First-principles data

| Compound | Space group | Case | Method | Remark | Result | measured |
|---|---|---|---|---|---|---|
| BiKO₆Tc₂ | R3 | - | HSE06+D3 | - | computed direct gap E_g^dir 2.55 eV; density 7.38 g/cm^3 | - |
| H₄Na₂Zn | Pmn2₁ | - | PBE | - | density 1.72 g/cm^3; decomposition energy (negative if stable) -18 meV per atom; atomisation energy per atom 1.91 eV atom⁻¹ | - |
| MnS₄V₂ | C2/m | - | r²SCAN | - | formation enthalpy -1.2 eV atom⁻¹ | - |
| FeGa₂Se₄ | P-42m | - | r²SCAN | - | largest local moment 3.31 Bohr magnetons; spontaneous magnetization 0.00 T; ferromagnetic stabilization energy relative to the lowest competing magnetic order -24 meV per magnetic atom | - |
| Nb₃O₆Y | Immm | - | r²SCAN | - | density 6.26 g/cm^3; atomisation energy per atom 6.95 eV atom⁻¹ | - |
| Cs₂F₆GeSn | Pm | - | rev-vdW-DF2 | - | formation enthalpy -2.6 eV atom⁻¹ | - |
| HfO₄Zr | R-3m | - | r²SCAN | - | formation enthalpy -3.7 eV atom⁻¹ | - |
| Al₅Mo | P6₃22 | - | r²SCAN | - | density 4.22 g/cm^3; decomposition energy (negative if stable) -15 meV per atom; atomisation energy per atom 4.20 eV atom⁻¹; density of states at the Fermi level 0.16 per eV per atom | Al5Mo (phase not stated): density 3.981 g/cm³ (X-ray) |
| FeHg₂O₆W | C2/m | - | r2SCAN+U | - | formation enthalpy -1.3 eV atom⁻¹ | - |
| B₂Cr₂Ni | Immm | without spin polarization | r²SCAN | - | incompressibility 304 GPa | - |
| Sc4Ir7Si6 | Im-3m | - | r²SCAN | - | net magnetization 0.0 μB per atom | - |
| Al₇CePd₂ | Cmmm | - | r²SCAN | - | density 5.09 g/cm^3; atomisation energy per atom 4.26 eV atom⁻¹; density of states at the Fermi level 0.421 per eV per atom | - |
| Ba(OH)Cl·2H₂O | P4/nmm | - | HSE06 | - | computed direct gap E_g^dir 6.67 eV | - |
| Ca₂Cl₅Ge₂I | P3m1 | - | r²SCAN | - | net magnetization 0.0 μB per atom | - |
| Al₂Mn₂Th | I4/mmm | - | r²SCAN | - | density 6.61 g/cm^3; decomposition energy (negative if stable) 44 meV per atom; atomisation energy per atom 4.21 eV atom⁻¹; density of states at the Fermi level 0.45 per eV per atom | - |
| Cd₄KP₃ | P4/mmm | - | PBE | - | V/N 26 Å³/atom | Cd4KP3 (R-3m): volume 24.20 Å³/atom (200 K, diffraction) |
| FeO₃V | C2/m | - | r²SCAN | - | density 5.04 g/cm^3; atomisation energy per atom 5.72 eV atom⁻¹; density of states at the Fermi level 0.405 per eV per atom | - |
| O₄SSr | Cmcm | - | HSE06 | - | computed direct gap E_g^dir 8.15 eV | - |
| CFe₈Ga₂ | Cmmm | - | r²SCAN | - | V/N 12 Å³/atom | - |
| TcAl4 | Cm | - | r²SCAN | - | bulk modulus (K) 135 GPa; shear elastic modulus 80 GPa; Young's modulus (Y) 201 GPa | - |
| La₂MnO₆V | C2/m | - | r2SCAN+U | the magnetic order is undecided | largest local moment 4.10 Bohr magnetons; spontaneous magnetization 0.00 T; ferromagnetic stabilization energy relative to the lowest competing magnetic order -1 meV per magnetic atom | - |
| F₇MnTa | Imma | - | r2SCAN+U | - | V/N 17 Å³/atom | - |
| HfInO₆Ta | P4₂nm | - | PBE | - | formation enthalpy -2.7 eV atom⁻¹ | - |
| BeF₄Hg | Fddd | - | r2SCAN+rVV10 | - | net magnetization 0.0 μB per atom | - |